## NaSr2LaSe4 (space group P2/m), -1.5% biaxial strain in the (001) plane
hybrid DFT (HSE06) results
theoretical band gap: 2.20 eV

## Ba-Bi compound Ba₂Bi₃ (space group Immm)
hybrid DFT (HSE06) results
theoretical band gap: 0.00 eV
observed: band gap = 0 eV (a metal, no gap)

## GeSi₆C (space group R3m), +2.4% uniaxial strain along [1-100], other dimensions held
BEEF-vdW results
theoretical band gap: 0.00 eV

## Zr-Ru-Cd compound Zr₃RuCd₂ (space group P4/mmm)
vdW-DF results
theoretical band gap: 0.00 eV

## In2AsBi (space group I-42d)
MS0 results
theoretical band gap: 0.00 eV

## lanthanum copper sulfide (LaCuS₂) (space group P3m1)
r²SCANh results
theoretical band gap: 2.47 eV

## lithium copper carbide (LiCuC₂) (space group P4/mmm)
hybrid DFT (HSE06) results
remark: doubtful
theoretical band gap: 1.23 eV

## magnesium cadmium zinc oxide (MgCdZn₂O₄) (space group Cmmm), +2.25% shear strain between [010] and [001]
hybrid DFT (HSE06) results
theoretical band gap: 2.52 eV